First-principles data

formula, space group, case, expt., functional, remark, result
B8P7N, P3m1, -, -, DFT-LDA, -, electron band mass 0.54 m_0
gamma-CuTi-type AgTi, -, -, AgTi (P4/mmm): volume 17.17 Å³/atom (diffraction), r2SCAN meta-GGA, -, volume 17.1 A^3/atom
In2GaAs2Sb, I-4m2, -, -, DFT (PBEsol), -, volume 28.3 A^3/atom
β-magnesium silicide, -, -, volume 21.22 Å³/atom (diffraction), DFT (PBE), -, volume 21.4 A^3/atom
gamma-titanium aluminide, P4/mmm, under 20 GPa pressure, TiAl (phase not stated) at ambient pressure: resistivity 48.5 μΩ cm (fused sample), r2SCAN meta-GGA, -, lowest zone-center optical phonon frequency (negative if imaginary) 327.7 cm⁻¹; phonon-limited in-plane resistivity ρab at 300 K 11.40 uOhm cm; phonon-induced electrical resistivity in the c direction at 300 K 20.54 uOhm cm; electron-phonon coupling constant λ 0.385; conduction-electron mean free path at 300 K 7.114 nm
cubic lithium sulfide, -, -, -, GW (G0W0@PBE), -, computed smallest direct gap 6.162 eV
beta-cristobalite silica, I-42d, "uniaxial [001] strain of +2%, laterally clamped", -, DFT (PBE), -, mh* (harmonic average over directions) 3.011 m_0
Pt2Ti, Cmmm, -, -, EAM (force field), -, VRH shear modulus G 42.71 GPa; E_VRH 119.6 GPa; ν_VRH 0.400; longitudinal acoustic velocity (polycrystalline average) 4.075 km s⁻¹; S-wave velocity of the polycrystalline material 1.661 km s⁻¹; Debye characteristic temperature from elastic data 223.8 K
GaBP2, P-4m2, "+3% biaxial strain in the (001) plane, other dimensions held", -, AM05, -, computed VBM–CBM gap 0.60 eV
wurtzite cadmium sulfide, P63mc, -, bulk modulus 60.7 GPa, PET-OMAD-S (machine-learned potential), -, bulk modulus B 60 GPa
NiRuTiSi2, I-4m2, -, -, DFT (PBEsol), without LO-TO splitting, highest optical phonon frequency at Γ 564 cm⁻¹
LiIr, P-6m2, -, volume 13.36 Å³/atom (diffraction), DFT (PBEsol), -, volume 13.2 A^3/atom